Simulation summary

1. ordered Ga0.75Al0.25Sb (space group Pm): r²SCAN density ρ 5.178 g/cm3, avg. NN distance rNN 2.655 Å, a-axis length 7.141 Å, cell parameter along the b axis 4.332 Å, length of lattice vector c 7.497 Å, β angle of the conventional unit cell 90.01 deg
2. Ti6IrSb (space group Pm-3): PET-OMat-S (machine-learned potential) polycrystalline shear wave velocity 2.548 km/s, Debye temperature from elastic constants 333.3 K
3. InGaSSe (space group R3m), -1% equibiaxial strain in (0001): r2SCAN+D3(BJ) mean atomic volume 24.8 A^3/atom
4. ordered Mg0.75Zn0.25O (space group C2/m), at a pressure of 4.5 GPa: r²SCAN longest Mg bond length in the first coordination shell 2.090 Å, volumetric strain -2.398 %
5. W2O3 (space group R-3c): MS2 (remark: doubtful: it includes the strain energy of another functional's geometry) formation energy from the elements -1.59 eV per atom
6. LaAg2Al2 (space group I4/mmm), +0.75% equibiaxial strain in (110): SCAN+rVV10 electronic density of states near the Fermi level (within about 0.2 eV) 0.582 states/eV per atom, E_strained − E_unstrained 0.856 meV atom⁻¹, mean in-plane normal stress in the tension-positive convention 0.837 GPa
7. D022 tantalum trialuminide: MACE-MPA-0 (machine-learned potential) max. Γ phonon freq. (computed cell) 375.0 cm^-1
8. Rh3Sn (space group I4/mmm), -1% equibiaxial strain in (100): PBEsol electronic density of states near the Fermi level (within about 0.2 eV) 1.296 states/eV per atom, avg. Fermi velocity vF 2.045 10⁵ m/s, E_strained − E_unstrained 3.029 meV atom⁻¹, mean in-plane normal stress in the tension-positive convention -3.286 GPa
9. V2Fe (space group Cmcm): HSE12s electronic density of states near the Fermi level (within about 0.2 eV) 0.441 states/eV per atom
10. InGa4Sb3As2 (space group R3m): PBEsol formation energy from the elements -0.12 eV per atom
11. TaVIr6Al4 (space group I4/mmm), uniaxial [001] strain of -1.2%: PBEsol a-axis length 4.089 Å, length of lattice vector c 19.69 Å, density ρ 15.06 g/cm3, avg. NN distance rNN 2.592 Å, shortest Al nearest-neighbour distance 2.561 Å, longest Al bond length in the first coordination shell 2.575 Å
12. Ga4Al3P7 (space group R3m): r²SCAN harmonic mean of the directional hole effective masses 0.326 m₀
13. MgMnCu4Si2S8 (space group Pm): PBEsol mean atomic volume 18.0 A^3/atom
14. MgCo2Al3 (space group P4/mmm), fixed MgRu2Al3 cell: WC computed bandgap 0.00 eV
15. titanium orthosilicate (space group I4_1/a): PBEsol+DMFT computed bandgap 4.07 eV
16. CsKO2Cl (space group Cm): PBEsol mean atomic volume 26.5 A^3/atom
17. In2GaAl2Sb5 (space group R3m), at a pressure of 2 GPa: r²SCAN (remark: without LO-TO splitting) highest phonon wavenumber at q = 0 (without LO–TO splitting) 334 cm^-1
18. KTaAs2 (space group I-42d), -0.8% equibiaxial strain in (001): PBEsol (remark: without LO-TO splitting) highest phonon wavenumber at q = 0 (without LO–TO splitting) 297 cm^-1
19. cobalt digermanide (space group Cmce): PET-MAD-S 1.6 (machine-learned potential) mean atomic volume 14.0 A^3/atom
20. CaPdAl6 (space group P4/mmm): SG4 bulk modulus B 81 GPa
21. Hf3ZrRu4Sb4 (space group P-43m): LDA formation energy from the elements -0.55 eV per atom
22. InGa3PAs3 (space group R3m), uniaxial [1-100] strain of +1%: CHGNet 0.3.0 (machine-learned potential) (remark: without LO-TO splitting) highest phonon wavenumber at q = 0 (without LO–TO splitting) 217 cm^-1
23. 1T-palladium diselenide: HSE12s mean atomic volume 20.3 A^3/atom; vs observed: PdSe2 (Pbca): volume = 21.20 Å³/atom (diffraction)
24. La4Te2Se2H3F (space group Cm): PET-MAD-S 1.6 (machine-learned potential) Hill shear modulus 37.83 GPa, polycrystalline Young's modulus (Hill) 95.62 GPa, max. Γ phonon freq. (computed cell) 900.1 cm^-1, La2TeSeH2–La2TeSeF2 mixing energy (P-6m2 endmembers as reference) 2.926 meV atom⁻¹, νH 0.264, longitudinal sound velocity vl (polycrystalline) 4.354 km/s